{"formula": "zinc-blende CdSe(1 1 0) surface", "sg": "F-43m", "case": "film thickness 8.6 Å", "experiment": "bulk CdSe (zincblende, F-43m): band gap = 1.7 eV (300 K)", "xc": "HSE06@PBE", "theoretical smallest valence-to-conduction band gap at the same k-point [eV]": 2.174}
{"formula": "BiSbTe3", "case": "neutral tellurium on the bismuth site in a sheet, simulation box of 20 atoms", "xc": "DFT-PBEsol", "vertical height h between the lowest and highest atoms [Å]": 7.549, "average nearest-neighbor outward relaxation at the defect site [Å]": 0.026, "maximum host-atom displacement Δr_max [Å]": 0.454}
{"formula": "MoCr2Si6(0 0 1) surface", "sg": "C222", "case": "film thickness 6.4 Å", "xc": "vdW-DF-cx", "remark": "doubtful", "work function φ [eV]": 4.5}
{"formula": "beta-Si3N4", "experiment": "formation enthalpy = -828 kJ/mol (powder, 298.15 K, fluorine combustion calorimetry)", "xc": "PBEsol+D3(BJ)", "remark": "doubtful: it includes the strain energy of another functional's geometry", "ΔEf [eV per atom]": -1.3}
{"formula": "ordered In0.5Al0.5Sb", "sg": "P-4m2", "case": "neutral indium vacancy, 32-atom cell, chemical potentials of the pure elements", "xc": "PET-OMat-S (machine-learned potential)", "ΔEf [eV]": 2.2}
{"formula": "SnGeSi10", "sg": "Cm", "case": "neutral Ge interstitial, 36-atom cell", "xc": "DFT-PBEsol", "maximum host-atom displacement Δr_max [Å]": 0.128}
{"formula": "CuAgIn2S4", "sg": "P-4m2", "case": "neutral indium on the copper site, 32-atom cell, chemical potentials of the pure elements", "xc": "DFT-PBEsol", "remark": "doubtful", "ΔEf [eV]": 1.6}
{"formula": "ordered K3AuSi1.5Ge2.5", "sg": "Pm", "xc": "DFT-PBEsol", "hole conductivity effective mass (directional harmonic mean) [mₑ]": 0.497, "mixing enthalpy with respect to Pmmn K3AuGe4 and Pmmn K3AuSi4 [meV/atom]": 4.861}
{"formula": "ordered InP0.5As0.5(1 1 0) surface", "sg": "I-42d", "case": "film thickness 8.4 Å", "xc": "DFT-PBEsol", "ionization potential [eV]": 5.1}
{"formula": "Ti2PBr(11-20) surface", "sg": "P-6m2", "case": "film thickness 5.1 Å", "xc": "SevenNet-l3i5 (machine-learned potential)", "surface formation energy [J m⁻²]": 0.8}
{"formula": "α-Ta", "case": "neutral interstitial tantalum, 32-atom cell, chemical potentials of the pure elements", "xc": "spline MEAM (force field)", "ΔEf [eV]": 8.4}
{"formula": "CuP2(1 1 0) surface", "sg": "P21/c", "case": "film thickness 10.6 Å", "xc": "r2SCAN+D3(BJ)", "remark": "doubtful: it includes the strain energy of another functional's geometry", "surface formation energy [J m⁻²]": 1.1}
{"formula": "wurtzite ZnTe(11-20) surface", "sg": "P63mc", "case": "film thickness 8.5 Å", "experiment": "ZnTe (F-43m): ionisation energy = 5.79 eV", "xc": "DFT-PBE", "ionization potential [eV]": 5.3}
{"formula": "wurtzite GaAs(11-20) surface", "sg": "P63mc", "case": "film thickness 8.0 Å", "experiment": "GaAs (F-43m): surface energy = 0.76 J/m² ((110) face, fracture surface energy)", "xc": "PBE+D4", "remark": "doubtful: it includes the strain energy of another functional's geometry", "surface formation energy [J m⁻²]": 0.8}
{"formula": "Zn4SeO3", "sg": "Amm2", "xc": "DFT-PBE", "mixing enthalpy with respect to P42/mnm ZnO and P42/mnm ZnSe [meV/atom]": 134.2}
{"formula": "In2AlAs2Sb", "sg": "Imm2", "case": "(010) surface, 6.5 Å film", "xc": "DFT-HSE06", "theoretical band-gap energy [eV]": 0.5}